r2SCAN+rVV10 gives AgCrP₂S₆ in No. 13 (-1.2% uniaxial strain parallel to [001]) (remark: not the ground state) a net magnetic moment of 0.3 μB per atom.
MACE-MPA-0 (machine-learned potential) predicts that MgCd2HgS4 in I-42m has an elastic constant C44 of 25.13 GPa, a Poisson's ratio (Hill average) of 0.360, a longitudinal speed of sound in a polycrystal of 3.905 km/s, a transverse speed of sound in a polycrystal of 1.826 km/s and an elastic Debye temperature of 207.6 K.
HSE06+D3(BJ) gives C3H9ISn in P21/m a calculated smallest direct gap of 5.148 eV.
TM predicts that Sr₃Al in No. 123 has a density of states within about 0.2 eV of the Fermi level of 0.977 states/eV per atom and a mean Fermi velocity of 3.236 10⁵ m/s.
MACE-MPA-0 (machine-learned potential) predicts that Ba2AuN in Cmcm (remark: without LO-TO splitting) has a highest zone-center phonon frequency of 298 cm⁻¹.
BLYP predicts that CuAuAgIn in No. 216 (constrained to the PdAuAgIn lattice) has a calculated band gap of 0.0 eV.
MACE-MPA-0 (machine-learned potential) gives Mn₂Ir₂Co₂GaSi in No. 115 a formation energy of -0.4 eV per atom.
r2SCAN-L gives Ti₅WCo₄ in No. 123 (at 5 GPa) a calculated band gap of 0.0 eV.
rSCAN predicts that W2MoNi in Fm-3m (remark: doubtful: it includes the strain energy of another functional's geometry) has a formation energy of 0.3 eV per atom.
optB88-vdW predicts that CSe₂ in No. 136 has a volume of 30 Å³ per atom.
r²SCAN predicts that Au₆CuAl₂ in No. 12 (biaxial ε∥ = +2.4%, (001) plane) has a lattice constant a of 10.48 Å, a lattice constant b of 4.835 Å, a density of 14.39 g/cm³, a mean distance to the nearest neighbour of 2.615 Å, a shortest distance from Al to its first shell of neighbours of 2.567 Å and a longest distance from Al to its first shell of neighbours of 3.247 Å.
PBEsol+DMFT gives Ni₇Cd in No. 225 a largest lasting moment of a d shell in the paramagnet of 0.284 μB, a largest instantaneous moment of a d shell of 1.032 μB and a mass enhancement of the quasiparticles of 2.282.
PET-OMAD-S (machine-learned potential) gives YTi3N4 in P63/mmc (on the lattice of YHf3N4) a bulk modulus of 130 GPa.
LDA predicts that ZrTiAs2Se2 in C2/c has a density of states within about 0.4 eV of the Fermi level of 0.235 states/eV per atom.
GGA-PBEsol gives V₅PtC₂ in No. 71 a density of states within about 0.2 eV of the Fermi level of 0.933 states/eV per atom.
GGA-PBEsol predicts that Sr₂Cu₂O₅ in No. 55 (-2.4% uniaxial strain parallel to [100]) has a calculated band gap of 0.0 eV.
Experiment gives CdSiAs2 (I-42d) a band gap of 1.52 eV. sX-LDA predicts that chalcopyrite CdSiAs₂ in No. 122 has a calculated smallest direct gap of 1.130 eV.
GFN1-xTB (tight binding) gives W₃Se₄ in No. 148 (remark: without LO-TO splitting) a highest zone-center phonon frequency of 271 cm⁻¹.
MS2 predicts that NaPbHfNbO₆ in No. 216 (remark: doubtful: it includes the strain energy of another functional's geometry) has a formation energy of -2.5 eV per atom.
In experiments on unstrained C3H5N9 (P-1), the volume is 9.92 Å³/atom (150 K, diffraction). r2SCAN+D3(BJ)-ATM gives C₃H₅N₉ in No. 2 (biaxial ε∥ = +1.5%, (001) plane) a volume of 10 Å³ per atom.
GGA-PBEsol predicts that SrY₃Mg₄ in No. 123 (constrained to the SrCa₃Mg₄ lattice) has a mean distance to the nearest neighbour of 3.408 Å and a mean distance from the Y site to its 8 nearest neighbours of 3.421 Å.
PET-OMat-S (machine-learned potential) gives Sc₃Ag₃VTe₈ in No. 166 (at 3 GPa) a volume of 26 Å³ per atom.
rev-vdW-DF2 gives TiPt₂Se₃Te₃ in No. 157 (biaxial ε∥ = +1.2%, (0001) plane) a calculated band gap of 0.0 eV.
r²SCAN gives Ni₂Cu₃Pt₃Al₂ in No. 6 a volume of 13 Å³ per atom.
mBEEF gives YbAg₂P₂ in No. 164 a volume of 20 Å³ per atom.
HSE gives NaLa2TlSe3S in C2/m (C2/m order with 42% unlike pairs) a density of 5.303 g/cm³, a mean distance to the nearest neighbour of 3.001 Å, a lattice constant a of 15.10 Å, a lattice constant b of 8.740 Å, a lattice constant c of 8.996 Å and a β of the conventional cell of 125.2 °.
LDA gives PdHF₆ in No. 12 (remark: doubtful: it includes the strain energy of another functional's geometry) a formation energy of -1.4 eV per atom.
GGA-PBEsol gives Pt₃Ni₅ in No. 123 a volume of 12 Å³ per atom.
GGA-PBEsol predicts that YPo in P63/mmc has an elastic constant C33 of 94.06 GPa, an elastic constant C44 of 33.68 GPa, a Poisson's ratio (Hill average) of 0.312, a longitudinal speed of sound in a polycrystal of 3.366 km/s, a transverse speed of sound in a polycrystal of 1.761 km/s and an elastic Debye temperature of 187.4 K.
r2SCAN+SOC predicts that PuIr₃B₂ in No. 191 (biaxial ε∥ = +2.4%, (0001) plane) has a net magnetic moment of 0.9 μB per atom.
GGA-PBEsol gives Co₅In₂Ni in No. 160 (constrained to the Co₅Pd₂Ni lattice) a density of states within about 0.2 eV of the Fermi level of 0.962 states/eV per atom, a spin polarisation near the Fermi level of -57.61 % and a largest spin moment on one atom of 1.690 μB.
MS0 predicts that Ag2VPO6 in C2/m (remark: doubtful: it includes the strain energy of another functional's geometry) has a formation energy of -1.7 eV per atom.